Calculated properties

B2NP (Amm2), at p = 1 GPa by PET-OMat-S+D3(BJ) (machine-learned potential) → volume 12 Å³ per atom
Ge7SiC8 (P3m1) by GFN1-xTB (tight binding) → volume 13 Å³ per atom
Sn5MgO6 (P4mm), at 6 GPa by PET-MAD-S 1.6+D3(BJ) (machine-learned potential) → volume 15 Å³ per atom
HfSSe (P3m1) by PET-OMAD-S+D3(BJ) (machine-learned potential) → volume 21 Å³ per atom
BaHfGe2Cl (Cc) by DFT-r2SCAN → volume 27 Å³ per atom
ordered Sn0.5Si0.5O2 (C2), (001) in-plane biaxial strain of -1% by DFT-PBE → volume 19 Å³ per atom
titanium(IV) oxide (P3221) by DFT-PBEsol → volume 20 Å³ per atom [observed: TiO2 (P42/mnm): volume 10.41 Å³/atom (diffraction)]
GeSi2N4 (Pm), +1.5% [010] uniaxial strain by DFT-PBE → volume 11 Å³ per atom
LaPbAlTiO6 (F-43m), +3% [001] uniaxial strain by DFT-PBEsol → volume 12 Å³ per atom
hcp yttrium (P63/mmc), (0001) in-plane biaxial strain of +2.4% by MEAM (force field) → volume 34 Å³ per atom [observed: unstrained Y (P63/mmc): volume 33.18 Å³/atom (diffraction)]
Ba2MnMoO6 (I4/mmm) by DFT-r2SCAN (remark: not the ground state) → volume 14 Å³ per atom [observed: Ba2MnMoO6 (Fm-3m): volume 13.62 Å³/atom (diffraction)]
K (Im-3m) by DFT (LDA) → volume 64 Å³ per atom [observed: volume 72.23 Å³/atom (78 K, diffraction)]
Mg2AsF (R-3m), at p = 10 GPa by DFT-PBEsol → volume 14 Å³ per atom
InGaPAs (P3m1) by PET-OMAD-S (machine-learned potential) → volume 24 Å³ per atom
zinc blende lead monoselenide by PET-MAD-S 1.6 (machine-learned potential) → volume 40 Å³ per atom [observed: PbSe (Fm-3m): volume 28.67 Å³/atom (298 K, diffraction)]
sodium indate (R-3m), -1% [11-20] uniaxial strain by MACE-MPA-0 (machine-learned potential) → volume 13 Å³ per atom